[r²SCAN+rVV10] Pb2SeS (space group #166), (10-14) surface plane: surface energy = 0.38 J/m²
[r²SCAN+rVV10] CuRhTe (space group #62): shear modulus = 34 GPa, Young's modulus = 92 GPa
[r2SCAN meta-GGA] MgAl4Te7 (space group #5), (001) surface plane: surface energy = 0.40 J/m²
[HSE06 hybrid DFT] GeSiTe3 (space group #5): calculated least direct gap = 1.85 eV, density = 4.43 g/cm³
[r²SCAN+rVV10] AgHg2AlTe4 (space group I-42m): density = 6.69 g/cm³, energy above competing phases = 2 meV/atom, cohesive energy = 2.56 eV/atom
[r²SCAN+rVV10] TeS2O8 (space group #15): energy above competing phases = 19 meV/atom
[Boltzmann equation in r²SCAN+U] Cs3NiO3 (space group #2), temperature: 300 (remark: without scattering by spins): mean lattice thermal conductivity in r2SCAN+U at 300 K = 0.52 W/(m K), lattice thermal conductivity in its worst direction at 300 K by the Boltzmann equation in r2SCAN+U = 0.43 W/(m K), ratio of the best direction's lattice thermal conductivity to the worst's at 300 K by the Boltzmann equation in r2SCAN+U = 1.43
[r2SCAN meta-GGA] Hf5Ge3N (space group #193): shear modulus = 105 GPa, Young's modulus = 261 GPa
[r²SCAN+U] NaFePdO4 (space group #10), temperature: 300: share of the heat-carrying phonons' scattering that is by four-phonon collisions at 300 K by the Boltzmann equation in r2SCAN+U = 8.6 %, free path beyond which half of the heat is carried at 300 K by the Boltzmann equation in r2SCAN+U = 31.6 nm
[r²SCAN+rVV10 with independent particles and HSE06's gap, where absorption reaches 1 per μm] Al3NbO6 (space group #194) (remark: by direct transitions alone, 0.34 eV above the indirect gap): photon energy at which absorption reaches 1 per μm = 2.80 eV
[r²SCAN+rVV10] AgCu2TaSe4 (space group #111): energy of formation = -0.53 eV per atom
[r2SCAN meta-GGA] chalcopyrite magnesium silicon nitride: calculated least direct gap = 4.28 eV [measured: MgSiN2 (Pna21): smallest direct gap = 6.35 eV (film, optical transmittance)]
[r2SCAN meta-GGA] AuVS2 (space group #194): shear modulus = 51 GPa, Young's modulus = 127 GPa
[phonons at Γ and the response to a field (r²SCAN+rVV10)] ZrSn2Se4 (space group #55): static permittivity, as AMSET was given it = 24.7, polar phonon's effective energy = 19 meV
[r2SCAN meta-GGA] Sc3Ti5C8 (space group #166): volume = 11.0 Å³ per atom
[r²SCANh] baddeleyite-type TiO2 (space group P21/c): calculated least direct gap = 3.67 eV, density = 4.61 g/cm³, energy above competing phases = 47 meV/atom [measured: density = 4.72 g/cm³ (akaogiite); TiO2 (anatase, I41/amd): smallest direct gap = 3.5 eV]
[r²SCAN+U, at 300 K with vibrations] 6H-Ba3Cr2MoO9: volume at 300 K with vibrations by r2SCAN+U = 13.29 Å³ per atom
[HSE06 hybrid DFT] LaSm3O4Te2 (space group #99): energy of formation = -3.12 eV per atom
[r2SCAN meta-GGA] LiBa4Ir3N6 (space group #229): shear modulus = 26 GPa, Young's modulus = 67 GPa
[HSEsol] Ag3HgPO4 (space group #5): volume = 14.6 Å³ per atom
[r²SCAN, with HSE06's ε∞] Li2VHO2 (space group #164): highest vibration at Γ, with the longitudinal shift = 1134 cm⁻¹, largest principal refractive index = 2.14
[r2SCAN meta-GGA] TeSe3 (space group #152): density = 4.94 g/cm³, energy above competing phases = 2 meV/atom, cohesive energy = 2.47 eV/atom
[r2SCAN meta-GGA] FeCo2Be3Si2 (space group #123): calculated band gap = 0.00 eV
[HSE06 hybrid DFT] Rb2BaPb2UO9 (space group P-3m1): volume = 15.5 Å³ per atom